1. TaSiC2 [Pmm2]: MACE-MPA-0 (machine-learned potential) volume 11.4 Å^3/atom
2. Mg2Cd4Se4TeS [Cm]: PBEsol volume 27.9 Å^3/atom
3. Ag4Ca5Pd [P4/mmm, No. 123], +0.5% uniaxial deformation along [100]: r2SCAN volume 24.3 Å^3/atom
4. barium carbonate [R32, No. 155]: WC volume 16.9 Å^3/atom [measured: BaCO3 (Pnma): volume = 15.19 Å³/atom (diffraction)]
5. GaIn3Se3Te [Pm, No. 6], Pm-ordered, unlike-pair fraction 39%: rev-vdW-DF2 volume 30.3 Å^3/atom
6. Al5CoIr4 [P4/mmm, No. 123], ε_biax = +1.2% in the (001) plane: SevenNet-0 (machine-learned potential) volume 13.3 Å^3/atom
7. NbPd2 [Immm, No. 71], +3% uniaxial deformation along [100]: HSE06 volume 15.6 Å^3/atom
8. N3NbSr2 [C2/c, No. 15], ε_biax = +2% in the (001) plane: PBEsol volume 17.8 Å^3/atom
9. CoHf5Os4 [P4/mmm, No. 123]: SevenNet-l3i5 (machine-learned potential) volume 17.0 Å^3/atom
10. S3Sr2 [P-1, No. 2]: PET-MAD-S 1.6 (machine-learned potential) volume 26.3 Å^3/atom
11. Au2AgCu2Zn2 [C2/m]: HSE06 volume 15.0 Å^3/atom
12. Nb2Ni [Fmmm]: TM volume 15.2 Å^3/atom
13. Al2KO6Ta [R-3, No. 148]: PBEsol volume 12.0 Å^3/atom
14. CuZrP2 [P4/nmm]: LDA volume 14.3 Å^3/atom
15. anatase TiO2 [I41/amd]: PET-OMat-S (machine-learned potential) volume 11.7 Å^3/atom [measured: volume = 11.35 Å³/atom (298 K, diffraction)]
16. Mo5NbW3 [Imm2, No. 44]: PBEsol volume 15.6 Å^3/atom